HSE06 gives a sheet of InGa3Se3S a lattice parameter along the a axis of 3.791 Å, a lattice constant b of 6.575 Å and a vertical height h between the lowest and highest atoms of 5.070 Å.
r²SCAN+D3(BJ) predicts that N substituting for S in WSSe in P-6m2 (1 in 8) has a lattice parameter along the a axis of 3.216 Å, a cell length c of 12.69 Å, an average distance from the dopant site to its 3 nearest neighbors of 2.021 Å and a change in average atomic volume of -1.372 %.
HSE06 predicts that triclinic K2H4CdCr2O10 in P-1 has a lattice parameter along the a axis of 5.949 Å, a lattice constant b of 6.488 Å and a cell length c of 7.720 Å. In the lab, it shows a = 5.896, b = 6.446, c = 7.596 Å (single crystal, single-crystal X-ray diffraction, on the paper's own axes).
r2SCAN predicts that orthorhombic Au2ScSi in Cmcm has a lattice parameter along the a axis of 4.011 Å, a lattice constant b of 10.02 Å, a cell length c of 6.974 Å, a density of 11.07 g/cc, a mean nearest-neighbor separation of 2.611 Å and a minimum interatomic distance of 2.531 Å.
r2SCAN predicts that Co2AlGe in P4/mmm has a lattice parameter along the a axis of 3.818 Å and a cell length c of 3.136 Å.
r2SCAN predicts that monoclinic ordered Ge0.5Si0.5O2 in Cm has a lattice parameter along the a axis of 9.830 Å, a lattice constant b of 10.35 Å, a cell length c of 5.088 Å and a cell angle beta (conventional cell) of 120.6 deg.
r2SCAN gives Ta substituting for V in alpha-V2O5 in Pmmn (1 in 8) a lattice parameter along the a axis of 3.582 Å, a lattice constant b of 11.76 Å, a cell length c of 4.200 Å, an average distance from the dopant site to its 5 nearest neighbors of 1.935 Å and a change in average atomic volume of -0.807 %.
r2SCAN gives Y2C electride a lattice parameter along the a axis of 3.620 Å, a cell length c of 18.36 Å, a density of 4.537 g/cc, a mean nearest-neighbor separation of 2.487 Å and a minimum interatomic distance of 2.487 Å. Measurements on it find a = 3.616, c = 17.965 Å.
r2SCAN gives bromine incorporated on the chlorine sublattice in cubic TaFr2Cl6 in Fm-3m (site fraction 1/24) a lattice parameter along the a axis of 10.57 Å, an average distance from the dopant site to its nearest neighbor of 2.578 Å and a change in average atomic volume of 0.705 %.
r2SCAN gives sodium incorporated on the hafnium sublattice in monoclinic InTiHf2C in P2/m (site fraction 1/12) a lattice parameter along the a axis of 4.250 Å, a lattice constant b of 4.524 Å, a cell length c of 4.490 Å, an average distance from the dopant site to its 2 nearest neighbors of 2.310 Å and a change in average atomic volume of 0.268 %.
r2SCAN gives arsenic incorporated on the phosphorus sublattice (site 5 of 6) in orthorhombic ordered Ga0.375Al0.625P in Amm2 (site fraction 1/16) a lattice parameter along the a axis of 3.879 Å, a lattice constant b of 7.758 Å, a cell length c of 21.90 Å, an average distance from the dopant site to its 4 nearest neighbors of 2.428 Å and a change in average atomic volume of 0.704 %.
r2SCAN predicts that S substituting for Se (next to 4 Cu) in Cu4TeSe5 in Pmmn (1 in 20) has a lattice parameter along the a axis of 7.709 Å, a lattice constant b of 8.256 Å, a cell length c of 6.533 Å, an average distance from the dopant site to its 4 nearest neighbors of 2.271 Å and a change in average atomic volume of -0.839 %.
r2SCAN gives manganese incorporated on the molybdenum sublattice in hexagonal MoNbSi in P-62m (x_Mn = 11.1%) a lattice parameter along the a axis of 6.874 Å, a cell length c of 3.332 Å, an average distance from the dopant site to its 4 nearest neighbors of 2.435 Å and a change in average atomic volume of -1.288 %.
r2SCAN predicts that aluminum incorporated on the cadmium sublattice in tetragonal CdAgCsTe2 in I-4m2 (site fraction 1/5) has a lattice parameter along the a axis of 4.688 Å, a cell length c of 15.80 Å, an average distance from the dopant site to its 8 nearest neighbors of 3.062 Å and a change in average atomic volume of 0.967 %.
PBEsol gives monoclinic Ni4Co in C2/m a lattice parameter along the a axis of 8.121 Å, a lattice constant b of 2.442 Å, a cell length c of 5.997 Å, a density of 9.410 g/cc, a mean nearest-neighbor separation of 2.439 Å and a cell angle beta (conventional cell) of 119.3 deg.
HSE06 predicts that chlorine incorporated on the bromine sublattice in trigonal MgRbSbBr6 in P312 (x_Cl = 2.78%) has a lattice parameter along the a axis of 7.128 Å, a cell length c of 7.711 Å, an average distance from the dopant site to its 2 nearest neighbors of 2.602 Å and a change in average atomic volume of -0.400 %.
r2SCAN predicts that sulfur incorporated on the antimony sublattice (site 3 of 3) in trigonal Al5InAs3Sb3 in P3m1 (site fraction 1/9) has a lattice parameter along the a axis of 4.215 Å, a cell length c of 20.69 Å, an average distance from the dopant site to its 4 nearest neighbors of 2.479 Å and a change in average atomic volume of -1.616 %.
r2SCAN gives oxygen incorporated on the fluorine sublattice in cubic ZrFeF6 (x_O = 4.17%) a lattice parameter along the a axis of 8.086 Å, an average distance from the dopant site to its 2 nearest neighbors of 1.890 Å and a change in average atomic volume of -0.849 %.
r2SCAN predicts that In substituting for Ge in Mg3ZnGe2O8 in R-3m (1 in 4) has a lattice parameter along the a axis of 5.923 Å, a cell length c of 14.48 Å, an average distance from the dopant site to its 4 nearest neighbors of 2.028 Å and a change in average atomic volume of 3.739 %.
r2SCAN gives triclinic In4Cu3AgTe8 in P1 a lattice parameter along the a axis of 6.291 Å, a lattice constant b of 7.717 Å and a cell length c of 11.78 Å.
HSE06+D3 gives monoclinic Ga5InTe3Se3 in Cm a lattice parameter along the a axis of 17.39 Å, a lattice constant b of 3.965 Å, a cell length c of 10.42 Å, a density of 5.178 g/cc, a mean nearest-neighbor separation of 2.519 Å and a cell angle beta (conventional cell) of 104.7 deg.
r2SCAN gives tetragonal ZnNiCoZr in I-4m2 (remark: doubtful: the cells may differ in a second way, such as a distortion that only some of them made, so their differences needn't come from the stated change) a lattice parameter along the a axis of 4.306 Å and a cell length c of 5.890 Å.
r2SCAN gives germanium incorporated on the arsenic sublattice in hexagonal PtLaAs in P63/mmc (site fraction 1/12) a lattice parameter along the a axis of 4.376 Å, a cell length c of 16.33 Å, an average distance from the dopant site to its 3 nearest neighbors of 2.503 Å and a change in average atomic volume of 0.128 %.
r2SCAN gives mercury incorporated on the aluminum sublattice (site 1 of 2) in monoclinic ordered Sc0.625Al0.375N in P2/m (site fraction 1/6) a lattice parameter along the a axis of 6.139 Å, a lattice constant b of 3.096 Å, a cell length c of 8.926 Å, an average distance from the dopant site to its 6 nearest neighbors of 2.320 Å and a change in average atomic volume of 3.431 %.